Simulation summary

- scandium orthoaluminate (space group R3c): DFT-PBEsol directionally averaged hole effective mass (harmonic mean) 1.062 m0, VRH shear modulus G 103.3 GPa, isotropic Young's modulus in the Voigt–Reuss–Hill (VRH) scheme 262.3 GPa, single-crystal elastic constant C11 383.4 GPa, single-crystal elastic constant C12 178.1 GPa [experiment: ScAlO3 (perovskite, Pnma): shear modulus 140 GPa (isotropic aggregate)]
- Cd2MgSe3 (space group P3m1), ε_[1-100] = +1.5%, uniaxial: PET-OMAD-S (machine-learned potential) ΔE vs. the undeformed cell 0.763 meV atom⁻¹, axial stress under uniaxial loading (tensile positive) 0.601 GPa
- Cr3ZnN (space group Pm-3m): DFT-PBEsol calculated density 7.294 g/cm^3, nearest-neighbor distance averaged over all atoms 2.041 Å, cell length a 3.770 Å, average distance from the Zn site to its 12 nearest neighbors 2.666 Å
- ordered Hf0.5Ti0.5N (space group P4/mmm): SevenNet-0 (machine-learned potential) V/N 10.8 Å3/atom
- CsCl-type rhodium aluminide: DFT (LDA) V/N 12.9 Å3/atom
- ZrSn2S6 (space group C2/m), biaxially strained by -2.25% in the (001) plane, cell otherwise fixed: HSE06@PBE calculated smallest direct gap 2.240 eV
- NbW3Se4Te4 (space group Pm): r²SCAN+rVV10 (remark: doubtful: it includes the strain energy of another functional's geometry) formation energy per atom -0.39 eV/atom
- zinc blende beryllium selenide, ε_[111] = -1.2%, uniaxial: GFN1-xTB (tight binding) ΔE vs. the undeformed cell 1.532 meV atom⁻¹, axial stress under uniaxial loading (tensile positive) -2.425 GPa
- SrRuO3 (space group I4/mcm), -2% biaxial strain in the (001) plane: MACE-MPA-0 (machine-learned potential) V/N 12.4 Å3/atom [experiment: unstrained SrRuO3 (Pnma): volume 12.08 Å³/atom (diffraction)]
- wurtzite cadmium(II) sulfide (space group P6_3mc): DFT-PBEsol lowest optical-branch frequency at the BZ center (negative for an imaginary mode) 44.13 cm^-1
- Mg3GeO4 (space group Cm): rev-vdW-DF2 average distance from the Mg site to its 4 nearest neighbors 2.017 Å
- ordered Ge0.5Si0.5S2 (space group I-4), biaxially strained by +1% in the (001) plane: DFT-PBEsol ΔE vs. the undeformed cell 0.177 meV atom⁻¹, average in-plane stress (tensile positive) 0.188 GPa
- ordered Ta0.2Nb0.8N (space group P-6m2): PET-OMat-S (machine-learned potential) formation energy per atom -1.15 eV/atom
- ordered W0.5Mo0.5S2 (space group R3m), biaxially strained by +2% in the (0001) plane: PBE+D3(BJ) directionally averaged hole effective mass (harmonic mean) 0.576 m0, ΔE vs. the undeformed cell 11.55 meV atom⁻¹, average in-plane stress (tensile positive) 5.417 GPa
- silicon ditelluride, atomically thin sheet: SevenNet-l3i5 (machine-learned potential) mean 2D Young's modulus 32.18 N/m
- Al3PAs2 (space group P3m1), ε_[11-20] = -3%, uniaxial: MACE-MPA-0 (machine-learned potential) ΔE vs. the undeformed cell 6.565 meV atom⁻¹, axial stress under uniaxial loading (tensile positive) -3.087 GPa
- BaEr2FeO5 (space group I4/mcm): PBE+U formation energy per atom -3.17 eV/atom
- Al5SbAs4 (space group R3m): PBEsol+D3(BJ) calculated energy gap 0.54 eV
- NdPd2Si2 (space group I4/mmm), biaxially strained by +2.4% in the (001) plane: WC calculated energy gap 0.00 eV
- ordered In0.125Al0.875N (space group Cm): PBE0@PBE calculated smallest direct gap 4.580 eV
- In2GaAl3N6 (space group P3m1): DFT-PBE lowest optical-branch frequency at the BZ center (negative for an imaginary mode) 57.31 cm^-1
- GeBi2Te4 (space group R-3m), at p = 8 GPa: hybrid DFT (HSE06) calculated energy gap 0.51 eV [experiment: GeBi2Te4 (R-3m) at ambient pressure: band gap 0.18 eV]
- zinc blende gallium bismide: WC mean density of states in a window of roughly ±0.2 eV centred on EF 0.117 states/eV per atom
- ordered Sc0.5In0.5N (space group C2/m), ε_[001] = +1.6%, uniaxial: DFT (LDA) CBM effective mass 0.15 m0